Simulation summary

PET-MAD-S 1.6 (machine-learned potential) run on intermetallic Zr6WPt (space group I4/mmm), uniaxially strained by -2.4% along [110], zero transverse strain finished: E_strain = 6.472 meV/atom, stress along the uniaxial loading direction (positive for tension) = -4.184 GPa
PBEsol+DMFT run on B2 RhGa finished: long-time d-shell moment in the paramagnet (maximum over sites) = 0.048 Bohr magnetons, max. instantaneous d moment = 1.171 Bohr magnetons, quasiparticle mass renormalisation = 1.089
HSE run on CsAsN2 (space group Fd-3m) finished: calculated band gap = 1.51 eV
GGA-PBEsol run on Zr3Co4Ge4 (space group Immm), -2.4% biaxial strain in the (001) plane finished: minimum optical phonon frequency ω_min at the Γ point (imaginary modes negative) = 104.2 cm⁻¹
PET-OMAD-S+D3(BJ) (machine-learned potential) run on indium orthotantalate (space group Cmmm), ε_biax = +1.5% in the (001) plane finished: average volume per atom = 12.4 Å^3/atom [experiment: unstrained InTaO4 (P2/c): volume 11.98 Å³/atom (diffraction)]
rev-vdW-DF2 run on Sn3Ge8Pb (space group P3m1) finished: minimum optical phonon frequency ω_min at the Γ point (imaginary modes negative) = 23.26 cm⁻¹
r2SCAN0 run on Mg2Cd2Se3S (space group Pmm2) finished: calculated band gap = 2.35 eV
r2SCAN+D3(BJ) run on 2H-SnS2 (space group P-3m1), -4.5% biaxial strain in the (0001) plane (remark: doubtful: two programs disagree under rev-vdW-DF2) finished: c-axis lattice thermal conductivity at 300 K = 1.366 W m-1 K-1 [experiment: SnS2 (P-3m1): thermal conductivity 3.45 W/(m K) (nanostructure, 16 nm, in the basal plane, 295 K, microfabricated thermoelectric measurement platform)]
r²SCAN run on intermetallic W2Ga (space group Fmmm) (remark: doubtful: the average over energy may be far from the value at the Fermi level itself, and can even change the other way) finished: density of states within about 0.4 eV of the Fermi energy = 0.624 states/eV per atom
HISS+SOC run on AlIn3AsSb3 (space group Pmm2) finished: calculated band gap = 0.69 eV
r2SCAN+D3(BJ) run on Sr3Bi2Se6 (strontium bismuth selenide) (space group R-3m), under uniaxial strain of -0.5% in the [1-100] direction finished: minimum optical phonon frequency ω_min at the Γ point (imaginary modes negative) = 22.83 cm⁻¹
MACE-MPA-0 (machine-learned potential) run on VMoP2 (vanadium molybdenum phosphide) (space group P-3m1) finished: isotropic shear modulus μ (Hill approximation) = 155.0 GPa, E_Hill = 379.4 GPa, stiffness matrix element C11 = 354.0 GPa, stiffness matrix element C12 = 143.0 GPa, stiffness matrix element C13 = 145.5 GPa, stiffness matrix element C33 = 511.5 GPa
r2SCAN+D3(BJ) run on FrPtH2 (francium platinum hydride) (space group Cmcm) (remark: doubtful: the k-mesh, or the interpolation on it, may be too coarse) finished: density of states within about 0.2 eV of the Fermi energy = 0.129 states/eV per atom
r²SCAN run on intermetallic Zn3Ga2 (space group P-3m1) finished: average volume per atom = 17.4 Å^3/atom
GGA-PBEsol run on InB3Sb2As2 (space group Amm2) finished: density of states within about 0.2 eV of the Fermi energy = 0.191 states/eV per atom
GGA-PBEsol run on HgZnSi2P4 (space group I-4) finished: Debye temperature derived from elastic moduli = 394.4 K
MACE-MPA-0+D3(BJ) (machine-learned potential) run on lutetium orthoniobate (space group P4/nbm) (remark: doubtful: the cell is unstable against strain in DFT) finished: stiffness matrix element C11 = 259.0 GPa, stiffness matrix element C12 = 87.87 GPa, stiffness matrix element C13 = 107.8 GPa, stiffness matrix element C33 = 370.2 GPa, stiffness matrix element C44 = -164.5 GPa
GGA-PBEsol run on ZrNi2In (space group P63/mmc) finished: calculated band gap = 0.00 eV
AM05 run on CsLiSeO4 (space group F-43m) finished: K0 = 32 GPa
HSE run on intermetallic CaCu2Sn2 (space group C2/m), lattice parameters set to SrCu2Sn2 values (remark: without LO-TO splitting) finished: highest Γ-point phonon frequency = 200 cm⁻¹
r2SCAN+rVV10 run on intermetallic Mo6PtAl (space group Pm-3) finished: density of states within about 0.2 eV of the Fermi energy = 0.596 states/eV per atom
MACE-MPA-0 (machine-learned potential) run on K2RuZnC6N6 (space group Fm-3m) (remark: without LO-TO splitting) finished: highest Γ-point phonon frequency = 2169 cm⁻¹
rVV10 run on HPbSeCl (space group C2/m) finished: formation energy = -0.61 eV/atom
BLYP run on Hg5S4Se (space group I-4) finished: calculated band gap = 0.00 eV